First-principles data

Na3NbS2Se2 [Cmm2, no. 35] by DFT (r2SCAN) => enthalpy of formation -1.20 eV atom⁻¹
MnRu2Al3 [P4/mmm, no. 123] by hybrid DFT (HSE06) (remark: doubtful) => enthalpy of formation -0.69 eV atom⁻¹
Sm3MnAs2 [Pnma, no. 62] by DFT (PBE) => lattice parameter a 11.64 Å, unit-cell parameter b 4.195 Å, lattice parameter c 11.62 Å
Bi2Se2Te [R3m, no. 160] by DFT-LDA => volume per atom 28.9 Å³ per atom; vs observed: Bi2Se2Te (R-3m): volume = 29.43 Å³/atom (diffraction)
POI3 [Pmn21] by PBEsol+D3(BJ) (remark: doubtful) => electron band mass 1.62 mₑ
Ta2WVTe8 [P3m1], -0.8% biaxial strain in the (0001) plane by hybrid DFT (HSE06) => maximum site-projected spin moment 1.476 μ_B
BaYRe4P4 [P4/mmm, no. 123], P = 3 GPa by DFT (PBEsol) => elastic stiffness constant C33 145.7 GPa, elastic stiffness constant C44 56.53 GPa, Poisson's ratio (Voigt–Reuss–Hill average) 0.298, polycrystalline longitudinal elastic wave velocity vl 4.507 km/s, isotropic aggregate VS 2.416 km/s, θD from elastic constants 308.7 K
ordered Cd0.5Hg0.5S0.5Se0.5 [P3m1, no. 156] by hybrid DFT (HSE06) => computed direct gap Eg,dir 0.761 eV
TaNi3Si5 [Imm2, no. 44] by DFT (r2SCAN) => volume per atom 13.8 Å³ per atom
NaBaOH [P4/nmm, no. 129] by DSH => computed band gap Eg 4.24 eV
Nb4Pd4Si3Ge [Pm] by DFT (r2SCAN) => computed band gap Eg 0.00 eV
Ni6Cu2Sn4BiSb [P1, no. 1] by PET-OMat-S (machine-learned potential) => min. optical phonon freq. at Γ (imag. as negative) 56.98 cm^-1
Hf2Ti2Al3 [P6/mmm, no. 191], +1.5% [1-100] uniaxial strain by SCAN+rVV10 => volume per atom 17.4 Å³ per atom
FrCsMnF5 [Pmmm, no. 47] by DFT (r2SCAN) => net spin moment 0.00 μB per atom
Ni3Tl2SeS [R3m, no. 160] by DFT (PBEsol) => elastic stiffness constant C33 115.1 GPa, elastic stiffness constant C44 30.28 GPa, Poisson's ratio (Voigt–Reuss–Hill average) 0.336, polycrystalline longitudinal elastic wave velocity vl 3.358 km/s, isotropic aggregate VS 1.669 km/s, θD from elastic constants 216.5 K
ordered Hf1.5Zr0.5BiP [P3m1, no. 156] by hybrid DFT (HSE06) => volume per atom 21.3 Å³ per atom
LaY2RhPd2Si3 [Amm2, no. 38] by DFT (PBEsol) => mean density of states in a window of roughly ±0.2 eV centred on EF 0.441 states/eV per atom
hcp Al, +0.8% [0001] uniaxial strain by OFR2 (remark: doubtful: the k-mesh, or the interpolation on it, may be too coarse) => volume per atom 16.0 Å³ per atom; vs observed: unstrained Al (Fm-3m): volume = 16.41 Å³/atom (diffraction)
V3RhPt4 [Amm2, no. 38], P = 12 GPa by DFT (r2SCAN) => mean density of states in a window of roughly ±0.2 eV centred on EF 0.934 states/eV per atom
ZnAs2F12 [P-1, no. 2], P = 4.5 GPa by r2SCAN+D3(BJ) (remark: doubtful) => hole eff. mass (directional harmonic avg.) 3.645 mₑ
ordered Mn8Si0.5Ge0.5 [C2/m, no. 12] by DFT-LDA => mean density of states in a window of roughly ±0.4 eV centred on EF 1.260 states/eV per atom
MgAu2CoC [P4/mmm, no. 123], in the MgRh2CoC lattice by DFT (r2SCAN) => mean nearest-neighbour distance 2.118 Å, mean Au-site bond distance (CN = 2) 2.022 Å
Co2PbF10 [C2, no. 5] by PBE+U => computed k-mesh bandgap (can be wider than the actual bandgap, values under 0.1 eV given as 0) 1.81 eV
TiNi6P [P4/mmm] by SG4 => computed band gap Eg 0.00 eV